Computed values

tetragonal Ti4FeZn (space group P4/mmm), (110) facet, 8.3 Å thick film by DFT-LDA => total magnetic moment per atom 0.08 μB/atom
tetragonal NpRu2Si2 (space group I4/mmm) by v2-sregTM => total magnetic moment per atom 0.70 μB/atom
cubic FeW3 (space group Fm-3m) by r²SCAN+rVV10 => total magnetic moment per atom 0.53 μB/atom
orthorhombic SrCuCo2F8 (space group Cmmm), (010) facet, 7.2 Å thick film by PBEsol+SOC => total magnetic moment per atom 0.58 μB/atom
monoclinic ordered MnSi0.5Ge0.5 (space group P21) by r²SCAN => total magnetic moment per atom 1.06 μB/atom [lab value: MnSi0.5Ge0.5 (alloy, B20 cubic chiral, P213): saturation moment per atom = 0.5 μB (high-field magnetization)]
cubic Ba2TbSbO6 (space group Fm-3m), (110) facet, 8.9 Å thick film by HSEsol => total magnetic moment per atom 0.60 μB/atom
LiCrSe2 (space group R-3m), (11-20) surface, 3.7 Å film by HISS => total magnetic moment per atom 0.75 μB/atom
MnPtSeS3 (space group Pm) by r²SCAN (remark: not the ground state) => total magnetic moment per atom 0.50 μB/atom
CoPd3Ni4 (space group I4/mmm), (100) surface, 3.7 Å film by HISS (remark: doubtful: the cells may be in different spin or electronic states, so their differences needn't come from the stated change) => total magnetic moment per atom 0.77 μB/atom
tetragonal Rb4IrO4 (space group I4/m), (100) facet, 16.3 Å thick film by r²SCAN+D3(BJ)-ATM (remark: not the ground state) => total magnetic moment per atom 0.33 μB/atom
Mg5MnPt6 (space group Immm) by r²SCAN => total magnetic moment per atom 0.38 μB/atom
NaErCl4 (space group P2/c), (001) surface, 6.8 Å film by GGA-PBEsol => total magnetic moment per atom 0.50 μB/atom